Computed values

At the DFT-r2SCAN level, YbNi2Ge2 in I4/mmm (-1.5% uniaxial strain along [001]) shows a mean transverse strain ε_trans of 0.547 %.

At the HSE12s level, Sr3LiPd3 in Cmcm shows a density of states within about 0.4 eV of the Fermi energy of 0.363 states/eV per atom.

At the DFT-r2SCAN level, LaCr₂AlO₆ in R3 (remark: not the ground state) shows an atomic volume of 10.8 Å³ per atom.

At the DFT-PBEsol level, ordered TlO₃Br₀.₅Cl₀.₅ in R3m shows an elastic constant C33 of 16.97 GPa, an elastic constant C44 of 10.08 GPa, an isotropic Poisson ratio (VRH) of 0.278, a polycrystalline longitudinal sound velocity of 2.325 km/s, a speed of sound (shear waves, polycrystal) of 1.290 km/s and a Θ_D (elastic) of 165.1 K.

According to DFT-PBEsol, Na₂Se (sodium selenide) in P6₃/mmc has an isotropic shear modulus μ (Hill approximation) of 8.69 GPa, an E_VRH of 23.52 GPa, an isotropic Poisson ratio (VRH) of 0.354, a polycrystalline longitudinal sound velocity of 3.535 km/s and a speed of sound (shear waves, polycrystal) of 1.681 km/s.

At the WC level, MgHgZnS3 in P3m1 shows an electron effective mass m* of 0.12 mₑ.

At the DFT (LDA) level, SnBr2I2 in C2/c (at 0.5 GPa) shows a computed minimum direct energy gap of 1.839 eV.

According to r²SCAN+D4+SOC, C₁₈H₁₂P₄ in P1̄ (remark: doubtful: it includes the strain energy of another functional's geometry) has a formation energy of 0.17 eV per atom.

At the DFT-PBEsol level, LiBiO₃ (lithium bismuthate) in R3c shows a computed minimum direct energy gap of 0.913 eV. Experimentally, LiBiO3 (Pccn) has an optical gap of 1.63 eV (diffuse reflectance).

At the AM05 level, Ti₄CdAu in Pmmn shows a density of states within about 0.4 eV of the Fermi energy of 0.912 states/eV per atom.

At the GW (G₀W₀@HSE06) level, ordered SnS₀.₅Se₁.₅ in Cm shows a computed minimum direct energy gap of 3.214 eV.

According to rMS-RPBEl, CoNiInSb in Pmma has a density of states within about 0.2 eV of the Fermi energy of 0.569 states/eV per atom, a spin polarisation near the Fermi level of -27.75 % and a max. atomic spin moment m_s of 1.008 μB.

At the DFT-r2SCAN level, InAl₅N₆ in P3m1 ((0001) biaxial strain, ε_∥ = -3%, ε_⊥ = 0) shows an electron effective mass m* of 0.52 mₑ.

According to r²SCAN+D3(BJ), P (phosphorus) in R3̄m (external pressure of 4 GPa) has an atomic volume of 20.3 Å³ per atom. Measurements on P (Cmce) at ambient pressure find a volume of 19.03 Å³/atom (293 K, diffraction).

According to DFT (LDA), ordered Si₁.₅Ge₀.₅C in Cm has a density of states within about 0.4 eV of the Fermi energy of 0.137 states/eV per atom.

According to PET-MAD-S 1.6 (machine-learned potential), Ba4SnBr10 in I4/m has a formation energy of -2.33 eV per atom.